Calculated properties

Calculations on Sc₃NiGa₂Al₃ [P-62m] with AM05 yield a computed band gap of 0.00 eV.
Calculations on Ba₄Tl₃InBi₃As [Cm] with HSE06 yield a computed band gap of 0.92 eV.
With rVV10, we obtain for HOF [P2₁2₁2₁] (at 3 GPa) a computed band gap of 3.06 eV.
Calculations on HgIn₄As₄Te [R3m] with mBEEF yield a computed band gap of 0.00 eV.
With HISS, we obtain for MgHg₂ZnSeTe₃ [Cm] a computed band gap of 1.14 eV.
With B1WC, we obtain for pyrite-type magnesium peroxide a computed band gap of 5.87 eV. In the lab, MgO2 (Pa-3) shows an optical gap of 4.41 eV (nanostructure, UV-Vis absorption).
With LAK, we obtain for GaAl₂BSb₄ [Amm2] (remark: doubtful: the gap is so narrow that the bands may be crossed or inverted) a computed band gap of 0.12 eV.
With MGGAC, we obtain for Sc₃GaAlN₅ [R3m] a computed band gap of 2.95 eV.
With GGA-PBEsol, we obtain for BaLaZn₂Si₂ [P-3m1] (ε_biax = +2% in the (0001) plane) a computed band gap of 0.00 eV.
With LDA, we obtain for CaMnS₂O₈ [C2/m] a computed band gap of 2.42 eV.
Calculations on Li₅NbO₅ [C2/m] with HSE06 yield a computed band gap of 4.71 eV.
Calculations on TaO₂At [Cmcm] with r²SCAN+D3(BJ) yield a computed band gap of 0.41 eV.